Calculated properties

SevenNet-l3i5 (machine-learned potential) gives BaSr2Ru3O9 in Cmmm (under biaxial strain of -3% in the (100) plane) a V/N of 12.5 Å^3/atom.
GFN1-xTB (tight binding) predicts that WMoS3Se in P3m1 (under biaxial strain of -0.5% in the (0001) plane) (remark: doubtful: it relaxed to a cell whose proportions differ from the given one's by over 8%) has a strain-induced change in total energy of 0.563 meV/atom and a mean in-plane stress σ_∥ (positive = tensile) of -1.035 GPa.
MACE-MPA-0 (machine-learned potential) predicts that K2SnO2 in Immm has a formation enthalpy of -1.18 eV per atom.
SevenNet-l3i5 (machine-learned potential) predicts that GaCu2Zn in P4/mmm has a V/N of 13.4 Å^3/atom.
DFT-PBEsol gives Sn3GeO8 in Pmmm (under biaxial strain of -1% in the (001) plane) an electron effective mass m* of 0.19 m_e.
DFT-r2SCAN predicts that Pb2STe in C2/m (remark: doubtful: it includes the strain energy of another functional's geometry) has a formation enthalpy of -0.56 eV per atom.
DFT-r2SCAN gives a 2D form of Nb2Se3S a near-Fermi-level density of states (DOS, window half-width ≈ 0.2 eV) of 0.734 states/eV per atom.
DFT-PBE predicts that Ir2RuPtSi8 in Pmm2 has a calculated band gap of 0.00 eV.
PET-MAD-S 1.6 (machine-learned potential) gives L10 PdZn a V/N of 13.9 Å^3/atom. In the lab, it shows a volume of 14.06 Å³/atom (diffraction).
DFT-PBEsol gives TiSnGe2O8 in Cmmm a low-frequency dielectric constant of 22.7.
DFT-r2SCAN gives Ta3WSi2 in C2 (shear strain of +2.4% between the [001] and [010] directions) a mean nearest-neighbour distance of 2.563 Å, a minimum distance from W to its nearest neighbors of 2.537 Å and a d_max from W to its first coordination shell of 3.309 Å.
DFT-PBEsol predicts that Cs4Br3Cl in Im-3m (remark: without LO-TO splitting) has a top zone-centre optical mode of 87 1/cm.
DFT-PBEsol gives RuNi2Ga in Fm-3m (under an applied pressure of 12 GPa) a net spin moment of 0.26 Bohr magnetons per atom.
DFT-PBE gives Fe3RhCo2 in Pmma (uniaxial ε_[001] = +1.6%, ε_⊥ = 0) a near-Fermi-level density of states (DOS, window half-width ≈ 0.4 eV) of 0.819 states/eV per atom, a spin polarization around the Fermi energy of -58.10 %, a maximum spin magnetic moment on a single atom of 2.978 Bohr magnetons, a strain-induced change in total energy of 2.101 meV/atom and a σ_uniaxial (tensile > 0) of 3.786 GPa.
MACE-MPA-0 (machine-learned potential) gives In3GaSb4 in Pmm2 a bulk modulus B_0 of 43 GPa.
Stillinger-Weber (force field) gives Cd3HgS2Se2 in P3m1 a V/N of 26.3 Å^3/atom.
PBE+U predicts that Gd3CoAu in C2/m has a net spin moment of 4.49 Bohr magnetons per atom.
DFT-PBEsol gives Mg3Ag13 in P4mm (under biaxial strain of -1% in the (001) plane) a unit-cell parameter a of 4.028 Å, a unit-cell parameter c of 16.47 Å, a crystal density of 9.165 g/cm3, a mean nearest-neighbour distance of 2.848 Å, a minimum distance from Mg to its nearest neighbors of 2.848 Å and a d_max from Mg to its first coordination shell of 2.908 Å.
DFT-PBE predicts that Cd2ZnSe3 in Imm2 (cell parameters taken from Cd2ZnS3) has an electron effective mass m* of 0.09 m_e.
EAM (force field) predicts that NiCuAl in I-4m2 (remark: doubtful; without LO-TO splitting) has a top zone-centre optical mode of 260 1/cm.
DFT-PBE predicts that tetragonal Ta5Si3 (under biaxial strain of -0.5% in the (110) plane) has a near-Fermi-level density of states (DOS, window half-width ≈ 0.4 eV) of 0.363 states/eV per atom.
DFT-PBE predicts that Pb2HfTiO6 in P21/c (remark: doubtful: it includes the strain energy of another functional's geometry) has a formation enthalpy of -2.44 eV per atom.
DFT-PBEsol predicts that Sn2GeSi2 in R3m (under biaxial strain of -2% in the (0001) plane) has a unit-cell parameter a of 4.110 Å, a unit-cell parameter c of 51.94 Å, a crystal density of 4.803 g/cm3, a mean nearest-neighbour distance of 2.504 Å, a minimum distance from Ge to its nearest neighbors of 2.380 Å and a d_max from Ge to its first coordination shell of 2.652 Å.
r2SCAN+D4 predicts that In2SeS in P-6m2 (remark: doubtful) has a relative permittivity ε_r (electronic contribution, averaged over directions) of 6.535 and a long-wavelength refractive index n_∞ averaged over polarisation directions of 2.556.